Calculated properties

formula & symmetry & system & experiment & functional & result \\
\hline
caesium dibromochloride & P4/mmm, no. 123 & - & - & PBEsol & a-axis lattice constant 4.796 angstrom; unit-cell parameter c 8.007 angstrom; calculated density 2.959 g cm⁻³; average nearest-neighbor distance 2.747 angstrom \\
Cd2AsCl & P3m1 & - & - & PBEsol & a-axis lattice constant 4.433 angstrom; unit-cell parameter c 6.757 angstrom; calculated density 4.840 g cm⁻³; average nearest-neighbor distance 2.604 angstrom; shortest center-to-vertex distance in the Cd coordination polyhedron 2.537 angstrom; longest Cd–neighbour distance in the first coordination sphere 2.773 angstrom \\
CdS$_{6}$Zn$_{5}$ & P3m1, no. 156 & at 1 GPa & - & r2SCAN & a-axis lattice constant 3.837 angstrom; unit-cell parameter c 19.01 angstrom; calculated density 4.328 g cm⁻³; average nearest-neighbor distance 2.335 angstrom; shortest center-to-vertex distance in the S coordination polyhedron 2.311 angstrom; longest S–neighbour distance in the first coordination sphere 2.517 angstrom \\
VAl3O6 & R3 & -3% biaxial strain in the (0001) plane & - & PBE & a-axis lattice constant 4.746 angstrom; unit-cell parameter c 13.59 angstrom; calculated density 4.282 g cm⁻³; average nearest-neighbor distance 1.861 angstrom; shortest center-to-vertex distance in the Al coordination polyhedron 1.836 angstrom; longest Al–neighbour distance in the first coordination sphere 1.995 angstrom \\
ordered GeS$_{0.5}$Se$_{0.5}$ & - & isolated sheet, +1% uniaxial strain in its plane, at right angles to a shortest lattice vector & - & PBEsol & a-axis lattice constant 3.827 angstrom; average nearest-neighbor distance 2.441 angstrom; z$_{max}$ − z$_{min}$ of the atomic positions 2.484 angstrom; shortest center-to-vertex distance in the S coordination polyhedron 2.367 angstrom; longest S–neighbour distance in the first coordination sphere 2.522 angstrom; in-plane transverse strain -0.406 % \\
Au$_{2}$CuInSn$_{2}$ & Immm, no. 71 & - & - & PBEsol & a-axis lattice constant 3.391 angstrom; unit-cell edge length b 4.319 angstrom; unit-cell parameter c 16.24 angstrom; calculated density 11.30 g cm⁻³; average nearest-neighbor distance 2.768 angstrom \\
Ca2TiPtO6 & C2/m & - & - & PBEsol & a-axis lattice constant 9.886 angstrom; unit-cell edge length b 3.055 angstrom; unit-cell parameter c 7.348 angstrom; calculated density 6.273 g cm⁻³; average nearest-neighbor distance 2.047 angstrom; β (conventional cell) 90.93 ° \\
hexagonal manganese(II) telluride & - & no spin & MnTe (NiAs type, P63/mmc): a = 4.158 Å; MnTe (hexagonal, P63/mmc): density = 6 g/cm³ (298 K) & PBE & a-axis lattice constant 4.093 angstrom; unit-cell parameter c 4.912 angstrom; calculated density 8.508 g cm⁻³; average nearest-neighbor distance 2.559 angstrom \\
C$_{5}$GeSi$_{5}$Sn & Cm, no. 8 & +2% biaxial strain in the (001) plane & - & r2SCAN & a-axis lattice constant 17.04 angstrom; unit-cell edge length b 3.029 angstrom; unit-cell parameter c 10.16 angstrom; calculated density 3.130 g cm⁻³; average nearest-neighbor distance 1.869 angstrom; shortest center-to-vertex distance in the Si coordination polyhedron 1.759 angstrom \\
CoPd & Pmmn, no. 59 & +1.5% biaxial strain in the (010) plane & - & PBEsol & a-axis lattice constant 2.676 angstrom; unit-cell edge length b 3.466 angstrom; unit-cell parameter c 5.506 angstrom; calculated density 10.75 g cm⁻³; average nearest-neighbor distance 2.491 angstrom; shortest center-to-vertex distance in the Co coordination polyhedron 2.462 angstrom \\
PbSSeSn & Pmm2, no. 25 & - & - & PBE & a-axis lattice constant 4.262 angstrom; unit-cell edge length b 6.052 angstrom; unit-cell parameter c 4.289 angstrom; calculated density 6.558 g cm⁻³; average nearest-neighbor distance 2.928 angstrom \\
SrBi2Ta2O9 & I4/mmm & -3% biaxial strain in the (001) plane & unstrained SrBi2Ta2O9 (orthorhombic layered perovskite, Cmc21): density = 8.785 g/cm³ (theoretical density from lattice constants); unstrained SrBi2Ta2O9 (I4/mmm): a = 3.927, c = 25.142 Å (diffraction) & r2SCAN & a-axis lattice constant 3.793 angstrom; unit-cell parameter c 25.51 angstrom; calculated density 9.150 g cm⁻³; average nearest-neighbor distance 2.093 angstrom; shortest center-to-vertex distance in the O coordination polyhedron 1.899 angstrom; longest O–neighbour distance in the first coordination sphere 2.287 angstrom \\
Co$_{3}$NiSi$_{8}$ & Pm-3m, no. 221 & at 4 GPa & - & PBEsol & a-axis lattice constant 5.300 angstrom; calculated density 5.132 g cm⁻³; average nearest-neighbor distance 2.291 angstrom; shortest center-to-vertex distance in the Ni coordination polyhedron 2.311 angstrom; longest Ni–neighbour distance in the first coordination sphere 2.311 angstrom; volume change -2.002 % \\
As$_{2}$BiCd$_{3}$N & P-6m2, no. 187 & - & - & r2SCAN & a-axis lattice constant 4.399 angstrom; unit-cell parameter c 11.07 angstrom; calculated density 6.358 g cm⁻³; average nearest-neighbor distance 2.468 angstrom; shortest center-to-vertex distance in the N coordination polyhedron 2.410 angstrom; longest N–neighbour distance in the first coordination sphere 2.540 angstrom \\
ordered Ga$_{0.5}$Al$_{0.5}$Sb & P-4m2, no. 115 & at 4 GPa & - & PBE & a-axis lattice constant 4.301 angstrom; unit-cell parameter c 6.066 angstrom; calculated density 5.035 g cm⁻³; average nearest-neighbor distance 2.630 angstrom; shortest center-to-vertex distance in the Ga coordination polyhedron 2.629 angstrom; longest Ga–neighbour distance in the first coordination sphere 2.629 angstrom \\
Ba$_{2}$HfO$_{9}$SrTi$_{2}$ & Cmmm, no. 65 & - & - & PBE & a-axis lattice constant 5.749 angstrom; unit-cell edge length b 17.21 angstrom; unit-cell parameter c 4.086 angstrom; calculated density 6.412 g cm⁻³; average nearest-neighbor distance 2.165 angstrom \\